Simulation summary

DFT (PBEsol) gives TaPO₅ (space group P4/nmm, tetragonal) (lattice parameters set to TaSbO₅ values) (remark: without LO-TO splitting) a top zone-centre optical mode of 946 cm^-1.

DFT-LDA gives TiMnAlGa (space group I4/mmm, tetragonal) (remark: doubtful: it includes the strain energy of another functional's geometry) a formation energy of -0.33 eV atom⁻¹.

optB88-vdW gives half-Heusler HfPtGe (uniaxial strain ε = +3.6% along [001]) an energy difference ΔE with respect to the unstrained lattice of 9.175 meV/atom and an axial stress under uniaxial loading (tensile positive) of 4.125 GPa.

DFT (r2SCAN) predicts that Ti₆HfNb₂In₃ (space group Cmmm, orthorhombic) (under biaxial strain of -1.2% in the (001) plane) has an a-axis length of 4.723 Å, a cell length b of 14.12 Å, a cell length c of 6.659 Å, a density of 7.448 g cm⁻³, an average nearest-neighbor distance of 2.830 Å and a shortest Ti–X distance (X in the first shell) of 2.787 Å.

DFT (PBEsol) gives ZnS (space group P6₃mc, hexagonal) (under biaxial strain of +1% in the (0001) plane) (remark: without LO-TO splitting) a top zone-centre optical mode of 335 cm^-1. In experiments on unstrained ZnS (F-43m), the highest zone-centre phonon is 277 cm⁻¹ (Raman scattering at room temperature).

DFT (PBEsol) predicts that WTiO₄ (space group Imm2, orthorhombic) has a formation energy of -2.35 eV atom⁻¹.

optPBE-vdW gives RuZn2Pd (space group Cmmm) a cell volume per atom of 14.3 A^3/atom.

PET-OMat-S (machine-learned potential) predicts that Cd₃HgZn₂Te₃Se₃ (space group Cm, monoclinic) has a cell volume per atom of 30.9 A^3/atom.

DFT (PBEsol) gives Pt (space group I4/mmm, tetragonal) an in-plane ρλ product of 4.075 10⁻¹⁶ Ω m², a c-axis resistivity scaling figure of merit (ρ_0λ) of 3.397 10⁻¹⁶ Ω m² and an energy relative to fcc of 10.23 meV/atom.

DFT (PBEsol) predicts that MgInAlSe₄ (space group I4̄, tetragonal) (remark: without LO-TO splitting) has a top zone-centre optical mode of 363 cm^-1.

r²SCAN+rVV10 predicts that Pd₂InF₈ (space group C2/m, monoclinic) (remark: without LO-TO splitting) has a top zone-centre optical mode of 606 cm^-1.

DFT (r2SCAN) gives ScTaO₄ (space group P2/c, monoclinic) (lattice parameters set to ScBiO₄ values) a static dielectric constant κ of 35.1.

BEEF-vdW predicts that ZnLaLuSiO₆ (space group R3, rhombohedral) has a softest optical mode frequency at q = 0 (negative if unstable) of 121.1 cm^-1.

DFT (r2SCAN) gives LiMg₂GaS₄ (space group I4̄2m, tetragonal) a static dielectric constant κ of 6.7.

DFT (r2SCAN) predicts that LiNbRhIn (space group F4̄3m, cubic) has a m_e* of 0.32 m_e.

HSE03 predicts that Rh₂Ni₃ (space group Immm, orthorhombic) (remark: doubtful: the cell isn't fully relaxed) has a net spin moment of 0.98 Bohr magnetons per atom.